Calculations on AsTaCl₈ (P2) with PBE+D3(BJ) yield a lowest Γ-point phonon frequency excluding acoustic modes (imaginary reported as negative) of -32.68 cm-1.
With HSE, we obtain for NaLaHf₂O₆ (Fm-3m) a theoretical energy band gap of 4.7 eV.
As measured, CdGa2S4 (phase not stated) has a Debye temperature of 394 K (100 K, calorimetric, effective value from heat capacity at the stated temperature). Calculations on defect chalcopyrite CdGa2S4 (I-4) with GGA-PBE yield an elastic constant C33 of 54.37 GPa, an elastic constant C44 of 31.09 GPa, a νH of 0.258, a longitudinal sound speed in the polycrystalline material of 4.152 km s⁻¹, a polycrystalline transverse sound velocity of 2.370 km s⁻¹ and an elastic Debye temperature θD of 273.6 K.
Experiment gives CuInW2O8 (C2/c) a volume of 11.68 Å³/atom (diffraction). Calculations on CuInW2O8 (P2) with GGA-PBE yield a volume per atom of 12 Å³ per atom.
Calculations on alpha-germanium selenide (Pnma) ((100) plane strained biaxially by +2%, remaining dimensions unchanged) with rVV10 yield a mean distance to the closest neighbouring atom of 2.613 Å, a shortest center-to-vertex distance in the Ge coordination polyhedron of 2.613 Å and a longest center-to-vertex distance in the Ge coordination polyhedron of 2.661 Å.
With GGA-PBE, we obtain for Fe₃PtPdNi (Amm2) (+0.8% uniaxial deformation along [100]) a longest center-to-vertex distance in the Fe coordination polyhedron of 2.832 Å and a mean transverse strain ε_trans of -0.212 %.
Experiment gives unstrained SiC (R3m) a volume of 10.36 Å³/atom (diffraction). Calculations on SiC (P-6m2) (+3.6% biaxial strain in the (0001) plane) with DFT-LDA yield a volume per atom of 14 Å³ per atom.
Calculations on Ge2Si5 (Cm) (at 1 GPa) with Tersoff (force field) yield a volume per atom of 21 Å³ per atom.
With GGA-PBE, we obtain for ordered CdS₀.₈Se₀.₂ (Imm2) (-1.2% uniaxial deformation along [001]) a theoretical energy band gap of 1.1 eV.
With GGA-PBEsol, we obtain for a two-dimensional structure of Sc₂Se₂Te (both in-plane lattice constants changed by +2.4%) a theoretical energy band gap of 1.2 eV.
Calculations on ordered Cd₀.₅Zn₀.₅Te (P3m1) (at 1.5 gigapascals) with GGA-PBEsol yield a lowest Γ-point phonon frequency excluding acoustic modes (imaginary reported as negative) of 29.24 cm-1.
Calculations on fluorite-type purple plague (+0.75% uniaxial deformation along [001]) with GGA-PBEsol (remark: without LO-TO splitting) yield a highest-frequency Γ mode without LO–TO splitting of 268 cm-1.